formula; space group; case; method; remark; result; expt.
Tl₂CO; P3m1; same cell size and shape as In₂CO; DFT-PBE; -; calculated E_gap 0.0 eV; -
NbSSe; -; freestanding sheet, +1.5% in-plane uniaxial strain perpendicular to the shortest lattice vector; CHGNet 0.3.0 (machine-learned potential); -; "E_strain 0.640 meV/atom; uniaxial stress (tension positive) 0.412 N/m"; -
ordered In₀.₇₅Ga₀.₂₅As; P4̄3m; -; HSEsol; -; calculated smallest direct gap 0.215 eV; In0.75Ga0.25As (alloy, F-43m): band gap 0.57 eV (12 K, band-to-band photoluminescence peak)
HfTi₂SiO₈; Pm; ε_[010] = +3%, uniaxial; DFT (LDA); doubtful: the differences between the cells may be largely numerical noise or rounding; hole effective mass (harmonic mean over directions) 1.660 m0; -
GaTaO4; Cmc21; -2% biaxial strain in the (010) plane; PET-OMat-S (machine-learned potential); -; "E_strain 6.074 meV/atom; average in-plane stress (σ_xx + σ_yy)/2 (tensile > 0) -3.875 GPa"; -
ordered HgS₀.₅Se₀.₅; P3m1; (0001) plane strained biaxially by +2.4%; DFT-PBE; -; mean atomic volume 30 Å3/atom; -
Hf₂PbSiO₈; I4̄m2; -; MACE-MPA-0+D3(BJ) (machine-learned potential); -; lowest zone-center optical phonon frequency (negative if imaginary) -41.16 cm-1; -
Sn₄Ge₃Si₅; Cm; (100) plane strained biaxially by +1%; DFT-PBEsol; -; "longest Ge bond length in the first coordination shell 2.677 Å; lattice strain Δd/d_0 of the (100) planes -0.929 %"; -